InAlSe2 (Cc), (010) surface, 8.7 Å film by HSE -> theoretical minimum vertical band gap 2.696 eV
lanthanum cobalt nitride LaCoN$_{3}$ (C2/m), (010) surface plane, 6.0 Å thick film by HSE -> theoretical minimum vertical band gap 0.845 eV
palladium zinc oxide Pd$_{3}$Zn$_{2}$O$_{8}$ (C2/m), (110) surface plane, 10.0 Å thick film by rev-vdW-DF2 (remark: doubtful: the gap is so narrow that the bands may be crossed or inverted) -> theoretical minimum vertical band gap 0.332 eV
ordered Mg$_{0.5}$Zn$_{0.5}$O(100) surface (P$\bar{4}$m2), 14.6 Å thick film by OFR2 -> theoretical minimum vertical band gap 1.812 eV; vs experiment: Mg0.5Zn0.5O (alloy, P63mc): band gap 4.5 eV (film)
cesium barium iodide Cs$_{2}$BaI$_{4}$ (C2/m), (010) surface plane, 5.1 Å thick film by HSE -> theoretical minimum vertical band gap 4.951 eV
BeZn$_{4}$Se$_{3}$Te$_{2}$(100) surface (Imm2), 8.1 Å thick film by LDA -> theoretical minimum vertical band gap 1.555 eV
strontium calcium germanide SrCaGe (P4/nmm) by GW (G0W0 from r²SCAN) -> theoretical minimum vertical band gap 1.170 eV
sodium indium oxide Na$_{5}$InO$_{4}$ (Pmmn), (010) surface plane, 11.4 Å thick film by PBEsol+D3(BJ) -> theoretical minimum vertical band gap 1.470 eV